Computed values

* B1 CaSe, +2.4% uniaxial deformation along [111]: PBE0 computed direct gap E_g,dir 4.764 eV [measured: unstrained CaSe (Fm-3m): smallest direct gap 4.9 eV]
* FeCo2Ni (space group P4/mmm, tetragonal), +3.6% biaxial strain parallel to (001), zero out-of-plane strain: PBEsol density of states N(E) averaged over approximately E_F ± 0.2 eV 1.171 states/eV per atom, average Fermi velocity 2.704 10⁵ m/s, spin polarization P close to the Fermi level -71.38 %, highest spin magnetic moment among all atomic sites 2.534 Bohr magnetons, energy difference ΔE with respect to the unstrained lattice 37.88 meV per atom, average in-plane normal stress (+ tensile, − compressive) 14.87 GPa
* Ge2SbScTe5 (space group P3m1, trigonal), (0001)-plane biaxial strain: +1.2%: PBE0 computed direct gap E_g,dir 1.279 eV
* BaNCSCl (space group P21/m, monoclinic), -1.5% uniaxial deformation along [010]: PBE energy difference ΔE with respect to the unstrained lattice 0.478 meV per atom, uniaxial normal stress (compression negative) -0.400 GPa
* SrBaZr2O6 (space group Fm-3m, cubic), same cell size and shape as SrBaTi2O6: PBE average nearest-neighbor distance 2.156 Å, average distance from the Zr site to its 6 nearest neighbors 1.991 Å
* MgZn2In2O6 (space group R3m, rhombohedral), (0001)-plane biaxial strain: +2.4%: PBEsol (remark: doubtful) harmonic average of the effective mass of holes over crystal directions 2.937 mₑ, energy difference ΔE with respect to the unstrained lattice 11.55 meV per atom
* ThSi (space group Pnma, orthorhombic): PBEsol heat of formation -0.73 eV per atom [measured: formation enthalpy -126 kJ/mol (298 K)]
* PbSi3C3Sn (space group P3m1, trigonal): rev-vdW-DF2 (remark: doubtful) density of states N(E) averaged over approximately E_F ± 0.4 eV 0.205 states/eV per atom
* HfWO5 (space group Pmn21), -0.5% biaxial strain in the (010) plane: PBEsol lattice constant a 3.815 Å, b 3.913 Å, unit-cell edge length c 13.14 Å, mass per unit volume 7.486 g/cm^3, average nearest-neighbor distance 1.889 Å, shortest bond length from Hf to its first coordination sphere 1.968 Å
* ordered W0.75Mo0.25S2 (space group Imm2, orthorhombic), (010)-plane biaxial strain: -1%: PBE+D3(BJ) harmonic average of the effective mass of holes over crystal directions 0.702 mₑ, energy difference ΔE with respect to the unstrained lattice 3.483 meV per atom, average in-plane normal stress (+ tensile, − compressive) -3.094 GPa
* CrFe2Si (space group Fm-3m): PBEsol magnetization M 0.50 Bohr magnetons per atom [measured: saturation moment per atom 0.5125 μB (polycrystal, 5 K, saturation magnetisation)]
* ordered InP0.2As0.8 (space group Cm, monoclinic): SevenNet-l3i5 (machine-learned potential) bulk modulus B 50 GPa
* Co3NiCu3Zn (space group P-6m2, hexagonal): PET-OMat-S (machine-learned potential) heat of formation 0.08 eV per atom
* Re2SeTe3 (space group P3m1): PBE+D3(BJ) heat of formation 0.15 eV per atom
* SrBeTiPb2 (space group P4/nmm, tetragonal): PBEsol (remark: doubtful) density of states N(E) averaged over approximately E_F ± 0.2 eV 0.719 states/eV per atom, highest spin magnetic moment among all atomic sites 0.770 Bohr magnetons
* tetragonal PbTiO3 (space group P4mm, tetragonal): PBE0 computed energy band gap 3.63 eV
* Cd2ZnSe3 (space group I-4m2): PBE atomic volume 27.6 Å3/atom
* ordered Ge0.5Si0.5O2 (space group F-43m, cubic): rigid-ion Morse (force field) lowest ω_opt(Γ) (< 0 if imaginary) 75.07 cm^-1
* Mg3S2Te (space group P3m1, trigonal): PBE mass per unit volume 2.762 g/cm^3, average nearest-neighbor distance 2.518 Å, lattice constant a 4.205 Å, unit-cell edge length c 10.39 Å, average distance from the Mg site to its 4 nearest neighbors 2.589 Å
* ordered Sn0.5Ge0.5Se (space group P4/mmm, tetragonal): PBEsol atomic volume 23.9 Å3/atom
* Ru2Ni (space group P-3m1): rSCAN density of states N(E) averaged over approximately E_F ± 0.2 eV 1.371 states/eV per atom, average Fermi velocity 3.778 10⁵ m/s
* ordered In0.625Ga0.375S (space group P3m1, trigonal): MACE-MPA-0+D3(BJ) (machine-learned potential) elastic constant C44 9.72 GPa, Hill-averaged Poisson ratio 0.222
* TaCrN2 (space group P4/mmm, tetragonal), (001)-plane biaxial strain: +1.5%: optB86b-vdW atomic volume 10.1 Å3/atom
* AuAlSe2 (space group Pmn21), -1.2% uniaxial strain along [100]: PBE+D3(BJ) (remark: doubtful: the gap is so narrow that the bands may be inverted) harmonic average of the effective mass of holes over crystal directions 0.248 mₑ